DFT results

ZrTiAs, (100) surface slab, with a thickness of about 8 Å by GGA-PBEsol → calculated E_gap 0.00 eV
orthorhombic TiVO4(110) surface (space group Pmma), 6.6 Å thick layer by GGA-PBEsol → calculated E_gap 0.00 eV
monoclinic Hf2Zr3Se10 (space group C2/m), 2D sheet, 1L nanosheet by N12-SX → calculated E_gap 1.25 eV
monoclinic Y6SbTe3S2(010) surface (space group C2/m), 12.3 Å thick layer by HSE06 hybrid DFT → calculated E_gap 0.00 eV
tetragonal Y2ScZn(110) surface (space group P4mm), 9.7 Å thick layer by HSE06 hybrid DFT → calculated E_gap 0.00 eV
Pb2SeTe (space group I41/amd), (101) surface, 11.2 Å film by HISS → calculated E_gap 1.34 eV; vs observed: bulk PbSe0.5Te0.5 (alloy, Fm-3m): band gap 0.3 eV (300 K, optical gap)
monoclinic Y4ScGa3C4O4 (space group Pm) by HSE06 hybrid DFT → calculated E_gap 1.29 eV
orthorhombic Sr2IrGe(110) surface (space group Amm2), 9.5 Å thick layer by HSE06 hybrid DFT → calculated E_gap 0.00 eV